Computed values

compound & space group & system & measured & functional & remark & result \\
\hline
Zn3SSeTe & Cm & +1.12% shear strain between [001] and [010] & - & LDA & - & strain energy 0.367 meV per atom; shear stress 0.471 GPa \\
2H-SiC & - & -0.75% isotropic strain within the (11$\bar{2}$0) plane & unstrained SiC (2H, P63mc): band gap 3.2 eV & GGA-PBEsol & - & calculated band gap 2.09 eV \\
Ba$_{2}$FeWO$_{6}$ & No. 225 & - & Ba2FeWO6 (I4/m): ordered moment 3.49 μB (for Fe, 10 K, neutron powder diffraction) & AM05 & - & average DOS within approximately ±0.2 eV of the Fermi level 0.240 states/eV per atom; spin polarization around the Fermi energy -100 %; largest local magnetic moment (spin contribution) 3.647 μB \\
ordered CoSi$_{0.75}$Ge$_{1.25}$ & No. 215 & - & - & r²SCAN & - & average DOS within approximately ±0.4 eV of the Fermi level 0.406 states/eV per atom; frequency of the highest optical mode at Γ in the computed cell 312.1 1/cm; mixing energy relative to CoSi$_{2}$ and CoGe$_{2}$ in the Fm$\bar{3}$m structure 41.47 meV per atom \\
LaInSi$_{2}$ & No. 164 & -3% isotropic strain within the (11$\bar{2}$0) plane & - & PET-OMAD-S (machine-learned potential) & - & lowest zone-center optical phonon frequency (negative if imaginary) 56.25 1/cm \\
Ba$_{2}$AgMg & No. 38 & - & - & HSE06 & - & cell volume per atom 41.8 Å³ per atom \\
MoGeO$_{2}$ & No. 166 & -3% uniaxial deformation along [11$\bar{2}$0] & - & HSE12s & doubtful & strain energy 6.233 meV per atom \\
wurtzite MgSe & No. 186 & - & MgSe (zincblende, F-43m): band gap 4.0 eV & DSH & - & calculated band gap 4.43 eV \\